Simulation summary

Experiment gives TiBr3 (R-3) a volume of 28.21 Å³/atom (diffraction). When titanium tribromide (#148) is calculated with rev-vdW-DF2 (remark: has imaginary modes; open d shells are described poorly without a U), the atomic volume is 27 Å3/atom.

As measured, ZrZn22 (Fd-3m) has a volume of 15.24 Å³/atom (diffraction). We ran rev-vdW-DF2 on ZrZn22 (#227) and found that its atomic volume is 15 Å3/atom.

In experiments on Pd5B2 (C2/c), the volume is 12.26 Å³/atom (diffraction). When Pd5B2 (C2/c) is calculated with rev-vdW-DF2, the atomic volume is 12 Å3/atom.

In experiments on NiF2 (P42/mnm), the volume is 11.11 Å³/atom (diffraction). When rutile nickel difluoride (#136) is calculated with rev-vdW-DF2 (remark: open d shells are described poorly without a U), the atomic volume is 11 Å3/atom.